monoclinic PdAu3Al (space group C2/m) / r2SCAN / cell parameter a 12.04 angstrom / lattice parameter b 2.939 angstrom / unit cell dimension c 9.366 angstrom
orthorhombic KGeNO (space group Pca2_1) / HSE06 / cell parameter a 5.746 angstrom / lattice parameter b 8.113 angstrom / unit cell dimension c 5.228 angstrom / density ρ 3.863 g/cm^3 / mean NN distance 1.999 angstrom / smallest interatomic separation 1.734 angstrom; vs expt.: a = 5.738, b = 8.053, c = 5.217 Å (on the paper's own axes)
Ta4Nb3N7 (space group P-6m2), C substituting for N (site 4 of 4), 14.3% C / r2SCAN / cell parameter a 2.958 angstrom / unit cell dimension c 20.12 angstrom / average nearest-neighbor distance at the 6-coordinate dopant site 2.219 angstrom / ΔV/V (per-atom volumes) 0.783 %
MgZn3O4 (space group Cmcm), Li substituting for Mg, 1 in 4 / r2SCAN / cell parameter a 7.803 angstrom / lattice parameter b 7.771 angstrom / unit cell dimension c 6.448 angstrom / average nearest-neighbor distance at the 4-coordinate dopant site 1.978 angstrom / ΔV/V (per-atom volumes) -0.971 %
stannite Cu2HgGeS4 (space group I-42m), Bi substituting for Cu, 1 in 8 / PBEsol / cell parameter a 5.580 angstrom / unit cell dimension c 10.62 angstrom / average nearest-neighbor distance at the 4-coordinate dopant site 2.695 angstrom / ΔV/V (per-atom volumes) 6.143 %
monoclinic NaHf2VF11 (space group C2/m), substitutional oxygen on the fluorine site (O(F)) (site 1 of 5), 1 in 22 / r2SCAN / cell parameter a 9.050 angstrom / lattice parameter b 6.743 angstrom / unit cell dimension c 7.632 angstrom / average nearest-neighbor distance at the 2-coordinate dopant site 1.922 angstrom / ΔV/V (per-atom volumes) -2.467 %
PbCd3S4 (space group Pm) / HSE06 / cell parameter a 7.082 angstrom / lattice parameter b 4.201 angstrom / unit cell dimension c 7.436 angstrom
β-TaNO (space group P2_1/c), substitutional lanthanum on the tantalum site (La(Ta)), 1 in 8 / HSE06 / cell parameter a 5.190 angstrom / lattice parameter b 4.974 angstrom / unit cell dimension c 5.391 angstrom / average nearest-neighbor distance at the 7-coordinate dopant site 2.503 angstrom / ΔV/V (per-atom volumes) 8.934 %